When ZrCu2Zn (Fm-3m) is measured, the volume is 14.75 Å³/atom (diffraction).
Q: What does r²SCAN give for ZrCu2Zn (Fm-3m)?
A: The average volume per atom is 14.6 Å³ per atom.

Task: estimate the r2SCAN+rVV10 result for TlZr5Sb2 (I4/mcm, no. 140).
Answer: maximum plasma frequency 3.80 eV and ratio of the largest to the intermediate principal plasma frequency 2.2

Task: estimate the r²SCAN result for AlAuLi (P6_3/mmc, no. 194).
Answer: magnetization M 0.00 μB/atom

Task: estimate the PBEsol result for Th3CaAs4 (Pm-3m, no. 221).
Answer: bulk resistivity at room temperature 17.7 μΩ·cm

Q: What does PBEsol, fully quasi-harmonic give for PtAc (Pnma, no. 62)?
A: The fully quasi-harmonic average linear thermal expansivity at 300 K using the PBEsol functional is 12.0 ppm/°C.

Q: What does PBEsol, at 300 K with vibrations give for Fe4GaB4 (Immm)?
A: The mean atomic volume at T = 300 K from the PBEsol functional with lattice vibrations is 8.49 Å³ per atom.

Task: estimate the HSE06 result for CaZn4O5 (I-4).
Answer: magnetization M 0.00 μB/atom

Task: estimate the r²SCAN result for Au2V3LiH4 (P4/mmm, no. 123).
Answer: magnetization M 0.00 μB/atom

Task: estimate the r²SCAN result for ordered Cs1.5Na1.5LuF6 (Ia-3d, no. 230).
Answer: static k value 5.3

Q: What does PBEsol give for HgRhSrH (P-6m2, no. 187)?
A: The theoretical bandgap energy is 0.00 eV.

Q: What does rev-vdW-DF2 give for ordered K0.5Na0.5Cu2S2 (P2/m, no. 10)?
A: The volumetric mass density is 3.65 g cm⁻³, the decomposition energy ΔEd (compound minus competing phases) is 59 meV per atom and the density of states at the Fermi energy is 0.48 per eV per atom.

Q: What does r2SCAN+rVV10, from the optical spectrum give for CuBaGe (P6_3/mmc, no. 194)?
A: The Drude plasma frequency is 4.40 eV.

Task: estimate the r2SCAN+rVV10 result for TlLiCl4 (I-4, no. 82).
Answer: hydrostatic charge constant (dh) 0.0 pC/N, largest shear piezoelectric strain constant 37.1 pC/N and maximum thickness-shear electromechanical coupling coefficient k² 12.5 %

Q: What does r²SCAN give for lithium hexathiohypodiphosphate (Li4P2S6) (P-31m, no. 162)?
A: The magnetization M is 0.00 μB/atom.

Q: What does r²SCAN give for PtBaS6 (R-3, no. 148)?
A: The enthalpy of formation is -0.79 eV per atom.

Task: estimate the r²SCAN result for LaRb5O4 (Pmmn, no. 59).
Answer: static k value 8.3

Q: What does r²SCAN give for BeMo3C4 (R-3m, no. 166)?
A: The enthalpy of formation is -0.04 eV per atom.

Task: estimate the r²SCAN result for vanadium monohydride (VH) (I-4m2, no. 119).
Answer: average volume per atom 8.2 Å³ per atom

Q: What does r²SCAN give for AlNaSeS (Pna2_1, no. 33)?
A: The average volume per atom is 24.4 Å³ per atom.

Q: What does r2SCAN+rVV10 give for PtRb2H3Br3 (P31m, no. 157)?
A: The magnetization M is 0.00 μB/atom.

Q: What does PET-MAD, anharmonic (SCPH), on a structure that the potential relaxed and DFT didn't give for ZnSnSb2 (I-42d) (temperature: 300)?
A: The static ω_min in the supercell (SCPH, ML potential, T = 300 K) is 28 cm-1, the lowest static phonon frequency among unit-cell-doubling modes at 300 K from SCPH using a machine-learning interatomic potential is 39 cm-1, the static SCPH frequency of the lowest zone-center optical mode (when polar) at 300 K using an MLIP is 54 cm-1, the lattice anharmonicity σ from SCPH calculations at 300 K with a machine-learned force field is 0.20, the vibrational contribution to the free energy at 300 K by SCPH with a machine-learned force field (MLFF) is -46.6 meV per atom and the SCPH stabilisation temperature with a machine-learned force field is 0.0 K.

Task: estimate the r2SCAN+rVV10 result for Be2ZnI4Br2 (I-42d, no. 122).
Answer: theoretical bandgap energy 4.11 eV

Q: What does r²SCAN give for half-Heusler PdYSb (F-43m, no. 216)?
A: The enthalpy of formation is -1.24 eV per atom.

Q: What does r2SCAN+rVV10 give for neodymium(III) bromide (NdBr3) (R-3, no. 148) (remark: 4f levels left out)?
A: The theoretical bandgap energy is 4.09 eV.

Task: estimate the r²SCAN result for HoLuO3 (Pnma).
Answer: average volume per atom 13.3 Å³ per atom

Q: What does HSE06 give for RbSrSb (P4/nmm)?
A: The theoretical bandgap energy is 1.85 eV.

Q: What does HSE06+D3 give for WTe2 (P63/mmc)?
A: The magnetization M is 0.00 μB/atom.

Q: What does r2SCAN+rVV10 give for Y3Si3Cl2 (C2/m, no. 12)?
A: The magnetization M is 0.00 μB/atom.

Task: estimate the r2SCAN+rVV10 result for Li2PdTe (P63/mmc).
Answer: average volume per atom 18.4 Å³ per atom

Q: What does PBEsol give for Al3Rh4Mg (Im-3m, no. 229)?
A: The bulk modulus B is 194 GPa.

Q: What does PBEsol give for GaZnTh (P-6m2, no. 187)?
A: The logarithmic average phonon frequency ω_log is 9.4 meV, the clean-limit London penetration depth is 62 nm, the ξ_clean is 103 nm, the Fermi-surface variation of the superconducting energy gap Δ is 42 % and the λ⟨ω²⟩ is 96 meV².

Q: What does LDA against the same mixture give for AgBaH (Cmcm, no. 63) (compare: mixture)?
A: The ΔE_LDA vs. competing-phase mixture is 91 meV per atom.